Computed values

When nickel antimonate (#136) is calculated with DFT (r2SCAN), the largest local moment is 1.66 μ_B, the net magnetization is 0.00 T and the energetic preference for ferromagnetism over the lowest-lying alternative ordering is -9 meV per magnetic atom. Measurements on it find an ordered moment of 1.6 μB (for Ni, 1.5 K, neutron powder diffraction). We ran DFT (r2SCAN) on F6ReSn (#148) and found that its largest local moment is 1.47 μ_B, its net magnetization is 0.00 T and its energetic preference for ferromagnetism over the lowest-lying alternative ordering is -1 meV per magnetic atom. We ran r²SCAN+U on F6NiTe (#148) and found that its largest local moment is 1.75 μ_B, its net magnetization is 0.00 T and its energetic preference for ferromagnetism over the lowest-lying alternative ordering is -4 meV per magnetic atom. When B4CaFe2Os2 (#81) is calculated with DFT (PBE), the largest local moment is 0.99 μ_B, the net magnetization is 0.24 T, the magnitude of the spin polarization at the Fermi level is 51 % and the energetic preference for ferromagnetism over the lowest-lying alternative ordering is 6.3 meV per magnetic atom. When CoPt2S4 (#227) is calculated with DFT (r2SCAN), the largest local moment is 1.57 μ_B, the net magnetization is 0.00 T, the magnitude of the spin polarization at the Fermi level is 0.0 % and the energetic preference for ferromagnetism over the lowest-lying alternative ordering is -15 meV per magnetic atom. We ran DFT (r2SCAN) on Mn4Ni8Y (#191) and found that its largest local moment is 3.83 μ_B, its net magnetization is 0.00 T, its magnitude of the spin polarization at the Fermi level is 0.0 % and its energetic preference for ferromagnetism over the lowest-lying alternative ordering is -83 meV per magnetic atom. We ran r²SCAN+U+rVV10 on NaMnO2 (P21/m) and found that its largest local moment is 3.27 μ_B, its net magnetization is 0.00 T and its energetic preference for ferromagnetism over the lowest-lying alternative ordering is -61.4 meV per magnetic atom. In the lab, NaMnO2 (C2/m) shows an ordered moment of 2.92 μB (for Mn, neutron powder diffraction). We ran DFT (r2SCAN) on Ba2ScOsO6 (Cmcm) and found that its largest local moment is 1.18 μ_B and its net magnetization is 0.00 T.